When Ba2SrTi3O9 [Cmm2, orthorhombic] is calculated with DFT (PBEsol), the cell volume per atom is 12.5 A^3/atom.
When Cu2O [Pn-3m, cubic] is calculated with DFT (LDA), the theoretical minimum direct energy gap is 0.680 eV. When Cu2O (Pn-3m) is measured, the band gap is 2.2 eV (direct).
We ran DFT (PBEsol) on AgAlO2 [P63/mmc] (+4.5% biaxial strain in the (0001) plane) and found that its lattice strain perpendicular to the (0001) planes is -1.353 %.
We ran SCAN on Na3Ag2 [P4/mmm, tetragonal] (at 2 GPa) and found that its density of states within about 0.2 eV of the Fermi energy is 0.249 states/eV per atom.
When Sr2PtTeO6 [I4/m, tetragonal] is calculated with DFT (PBEsol) (remark: doubtful: the gap is so narrow that the bands may be crossed or inverted), the theoretical minimum direct energy gap is 0.148 eV.
We ran PBE+rVV10L on WMoN2 [P-3m1, trigonal] (+3.6% biaxial strain in the (0001) plane) and found that its theoretical band gap Eg is 0.00 eV.
We ran DFT (PBEsol) on ScBN2 [R3m, rhombohedral] (at 1.5 GPa) and found that its lattice parameter a is 2.961 angstrom, its lattice parameter c is 15.37 angstrom, its mass per unit volume is 3.577 g/cm3, its mean NN distance is 1.696 angstrom and its ⟨d⟩ from the B site to its 4 NNs is 1.716 angstrom.
When In2GaAlAs4 [Pmm2, orthorhombic] (+1.5% biaxial strain in the (100) plane) is calculated with DFT (PBE), the lattice parameter a is 4.174 angstrom, the b-axis lattice constant is 4.278 angstrom, the lattice parameter c is 12.13 angstrom, the mass per unit volume is 4.800 g/cm3, the mean NN distance is 2.578 angstrom and the minimum first-shell distance around In is 2.661 angstrom.
We ran DFT (r2SCAN) on LiCo2P2O8 [C2, monoclinic] and found that its maximum site-projected spin moment is 2.960 Bohr magnetons.
When PbGe3Si2N8 [Pm, monoclinic] (-3.6% uniaxial strain along [010]) is calculated with PW91 (remark: doubtful), the hole effective mass (harmonic mean over directions) is 2.822 m0.
When ZrP2 [Pnma, orthorhombic] (-1.5% uniaxial strain along [010]) is calculated with revPBE (remark: doubtful: the average over energy may be far from the value at the Fermi level itself, and can even change the other way), the density of states within about 0.4 eV of the Fermi energy is 0.180 states/eV per atom.
We ran DFT (PBEsol) on HfZrSe4 [Pc, monoclinic] and found that its mass per unit volume is 7.206 g/cm3, its mean NN distance is 2.647 angstrom, its lattice parameter a is 6.262 angstrom, its b-axis lattice constant is 6.659 angstrom, its lattice parameter c is 6.537 angstrom and its lattice parameter β (conventional cell) is 98.10 deg.
When Hf2TiS6 [C2/m, monoclinic] is calculated with r²SCAN+D3(BJ), the theoretical band gap Eg is 0.72 eV.
We ran DFT (PBEsol) on BaAlGeH [P3m1, trigonal] (-1.5% uniaxial strain along [0001]) (remark: without LO-TO splitting) and found that its highest Γ-point phonon frequency is 1246 cm-1. As measured, unstrained BaAlGeH (P3m1) has a highest zone-centre phonon of 1250 cm⁻¹ (powder, infrared and inelastic neutron scattering).
When Ru [Fm-3m] is calculated with PW91, the density of states within about 0.2 eV of the Fermi energy is 1.118 states/eV per atom, the mean carrier speed at the Fermi energy is 6.666 10⁵ m/s, the shear modulus (VRH average) is 186.1 GPa, the Young's modulus (Voigt–Reuss–Hill average) is 464.3 GPa, the c11 is 471.9 GPa and the c12 is 223.9 GPa. When Ru (P63/mmc) is measured, the Young's modulus is 430 GPa. When Ru (hcp, P63/mmc) is measured, the shear modulus is 173 GPa.
When spinel MnO2 (no spin) is calculated with DFT (PBEsol), the cell volume per atom is 10.3 A^3/atom. Experiment gives MnO2 (P42/mnm) a volume of 9.26 Å³/atom (diffraction).